First-principles data

| Formula | Symmetry | System | experimental value | Functional | Remark | Atomic volume [A^3/atom] |
|---|---|---|---|---|---|---|
| rock-salt SnSe | Fm-3m | - | volume = 27.27 Å³/atom (diffraction) | PW91 | - | 27.6 |
| trigonal Cd2CaAs2 | P-3m1 | -0.5% (0001) biaxial strain | unstrained Cd2CaAs2 (P-3m1): volume = 23.99 Å³/atom (diffraction) | PBE | - | 24.6 |
| orthorhombic Zn5Cd3 | Pmm2 | under 6 GPa pressure | - | LDA | doubtful: it relaxed to a cell whose proportions differ from the given one's by over 8% | 15.4 |
| trigonal Zn2MgCd3O6 | P31m | uniaxial strain ∥ [11-20]: +1% | - | r2SCAN+D3(BJ)-ATM | - | 13.9 |
| trigonal Cd5MgSe3Te3 | P3m1 | - | - | PET-OMAD-S (machine-learned potential) | - | 30.9 |
| Ba2YNbO6 | Fm-3m | - | volume = 14.99 Å³/atom (diffraction) | MACE-MPA-0 (machine-learned potential) | - | 15.7 |
| tetragonal Cs2AgSbCl6 (cesium silver antimony chloride) | P4/mmm | P4/mmm chemical order, 67% hetero-pairs | Cs2AgSbCl6 (Fm-3m): volume = 30.32 Å³/atom (213 K, diffraction) | PBEsol | - | 29.7 |
| Hf2V | P-3m1 | at 1 GPa | - | PET-OMAD-S (machine-learned potential) | - | 18.7 |
| hexagonal InN (indium nitride) | P-6m2 | - | InN (P63mc): volume = 15.39 Å³/atom (diffraction) | LDA | - | 15.3 |
| trigonal Zn6SeS2Te3 | P31m | - | - | PET-OMat-S (machine-learned potential) | - | 25.4 |
| tetragonal InAuMnZr | P4mm | - | - | PBE | - | 19.2 |
| anhydrite (calcium sulfate) | Cmcm | uniaxial strain ∥ [100]: +1.6% | unstrained CaSO4 (Cmcm): volume = 12.63 Å³/atom (diffraction) | PBEsol | - | 12.8 |
| orthorhombic Pt2GeSi | Pmc21 | uniaxial strain ∥ [010]: -4.5% | - | PBE | - | 16.0 |
| orthorhombic BiGaPt2 | Pmmn | - | - | PBEsol | - | 19.5 |
| 1T-SnSSe | - | - | - | PBEsol+D3(BJ) | - | 22.4 |
| alpha-SnO | P4/nmm | -3.6% biaxial strain in the (001) plane | unstrained SnO (P4/nmm): volume = 17.46 Å³/atom (diffraction) | PBE+D3(BJ) | - | 16.6 |
| monoclinic Zn3CdO4 | Cm | +2.4% (001) biaxial strain | - | PET-OMat-S (machine-learned potential) | - | 13.7 |
| cubic InAl3N4 | Pm-3m | under 3 GPa pressure | - | PET-OMAD-S (machine-learned potential) | - | 9.5 |
| hexagonal ZrBaTe3 | P63/mmc | - | - | PET-OMat-S (machine-learned potential) | - | 35.1 |
| tetragonal AgTi | P4/nmm | - | AgTi (P4/mmm): volume = 17.17 Å³/atom (diffraction) | PBEsol | - | 16.4 |
| perovskite-type YRh3B | Pm-3m | +3% biaxial strain in the (110) plane | unstrained YRh3B (Pm-3m): volume = 14.44 Å³/atom (diffraction) | PBE | - | 15.5 |
| cubic Ag (silver) | Im-3m | - | Ag (Fm-3m): volume = 17.05 Å³/atom (293 K, diffraction) | PBE+rVV10L | - | 17.6 |
| cubic Sn5Ge3 | P-43m | - | - | PBEsol | - | 30.0 |
| Cr3Si | Fm-3m | +1% biaxial strain in the (110) plane | unstrained Cr3Si (Pm-3n): volume = 11.81 Å³/atom (diffraction) | MS2 | doubtful | 11.8 |
| Y2CrMnO6 | P-6m2 | -1.2% biaxial strain in the (10-10) plane | - | PBE | - | 12.6 |
| tetragonal Ni3Co3Fe2 | P-4m2 | -0.8% (001) biaxial strain | - | MACE-MPA-0 (machine-learned potential) | - | 11.2 |
| CoCu2Al3 | P4/mmm | - | - | PET-OMat-S (machine-learned potential) | - | 12.7 |
| rhombohedral GaInSc2O6 | R3 | - | - | LDA | - | 11.0 |
| tetragonal Al4CuCo | P4/mmm | - | - | MACE-MPA-0 (machine-learned potential) | - | 15.5 |
| fluorite-type cobalt disilicide | - | - | volume = 12.87 Å³/atom (diffraction) | r2SCAN | - | 12.5 |
| monoclinic CuAgCs2O2 | C2/m | - | - | PBE | - | 28.8 |
| rhombohedral AlGaIn5N7 | R3m | +2.4% (0001) biaxial strain | - | MACE-MPA-0 (machine-learned potential) | - | 15.2 |